DFT results

CrN (I4/mmm) by SevenNet-l3i5 (machine-learned potential) => volume 9.0 Å³ per atom [measured: CrN (Fm-3m): volume 8.92 Å³/atom (diffraction)]
antiperovskite Sr3PbO (Pm-3m), -2% biaxial strain in the (110) plane by vdW-DF2 => volume 28.6 Å³ per atom [measured: unstrained Sr3PbO (Pm-3m): volume 27.32 Å³/atom (diffraction)]
InAl$_{5}$As$_{3}$Sb$_{3}$ (P3m1) by r²SCAN-L => volume 27.0 Å³ per atom
ScPdAg$_{4}$ (F-43m) by MACE-MPA-0 (machine-learned potential) => volume 18.7 Å³ per atom
HfTiRu$_{2}$ (Fm-3m), +1.2% isotropic strain within the (001) plane by SevenNet-0 (machine-learned potential) => volume 16.1 Å³ per atom
ZnIn$_{2}$SiN$_{4}$ (I-42m) by PBEsol+D3(BJ) => volume 12.4 Å³ per atom
SrCaMgGa (F-43m) by SevenNet-0 (machine-learned potential) => volume 29.8 Å³ per atom
InGaPAs (P222$_{1}$) by DFT (LDA) => volume 23.4 Å³ per atom
Hg$_{2}$Zn$_{2}$STe$_{3}$ (Pm), under an applied pressure of 4 GPa by Stillinger-Weber (force field) => volume 26.6 Å³ per atom
Cd$_{3}$HgTl$_{4}$Cl$_{4}$ (I-42m), +1.2% isotropic strain within the (001) plane by PET-OMat-S (machine-learned potential) => volume 32.3 Å³ per atom
PbHg$_{4}$S$_{3}$Se$_{2}$ (C2/m) by PET-MAD-S 1.6 (machine-learned potential) => volume 23.5 Å³ per atom
HfNbInAl (P4mm) by HSEsol => volume 18.5 Å³ per atom
YAsO$_{2}$S (P3m1) by r²SCAN+rVV10 => volume 15.5 Å³ per atom
CdZn$_{5}$S$_{4}$Te$_{2}$ (Cm) by DFT-HSE06 => volume 23.7 Å³ per atom
Nb3Mo4Cu (I4/mmm) by DFT-PBEsol => volume 15.7 Å³ per atom
Rb$_{2}$TeBr$_{5}$Cl (I4) by DFT-r2SCAN => volume 35.0 Å³ per atom
YHf$_{2}$Ir$_{2}$ (Fmmm) by DFT-r2SCAN => volume 21.7 Å³ per atom
magnesium tungstate (MgWO$_{4}$) (I4$_{1}$/a) by PET-MAD-S 1.6 (machine-learned potential) => volume 11.0 Å³ per atom [measured: MgWO4 (P2/c): volume 11.00 Å³/atom (diffraction)]
TaCrSiC$_{3}$ (P3m1) by PET-OMat-S (machine-learned potential) => volume 11.8 Å³ per atom
NbVFe (Imma) by DFT-HSE06 => volume 13.5 Å³ per atom
HfHgSe$_{2}$ (R-3m) by DFT-PBEsol => volume 28.5 Å³ per atom
PbB2SnO6 (R-3), +2% uniaxial strain along [0001] by LAK => volume 12.5 Å³ per atom
BeMgGe$_{2}$As$_{4}$ (I-42m) by rVV10 => volume 23.4 Å³ per atom
Al$_{4}$P$_{2}$AsSb (R3m), under an applied pressure of 4 GPa by DFT (LDA) => volume 21.5 Å³ per atom
MgCdZn2S4 (P-42m) by r²SCAN+D3(BJ) => volume 21.4 Å³ per atom
Ta4NiIr7 (C2/m), +1% biaxial strain in the (001) plane by DFT-PBEsol => volume 14.9 Å³ per atom
C49 titanium disilicide (Cmcm), -2% isotropic strain within the (100) plane by DFT-PBEsol => volume 13.5 Å³ per atom [measured: unstrained TiSi2 (Fddd): volume 14.14 Å³/atom (diffraction)]
Ir$_{3}$CuAl$_{4}$ (P4/mmm) by DFT-PBEsol => volume 13.3 Å³ per atom
ZrNbN$_{2}$ (C2/m) by r²SCAN-L => volume 11.4 Å³ per atom
Sn3Pb2Si3 (P3m1), +0.5% biaxial strain in the (10-10) plane by DFT-r2SCAN => volume 30.8 Å³ per atom
Mg$_{2}$LaCdP$_{3}$ (P6$_{3}$/mmc) by DFT-r2SCAN => volume 24.0 Å³ per atom
Rh2ZnIn (P4/mmm) by DFT-r2SCAN => volume 14.8 Å³ per atom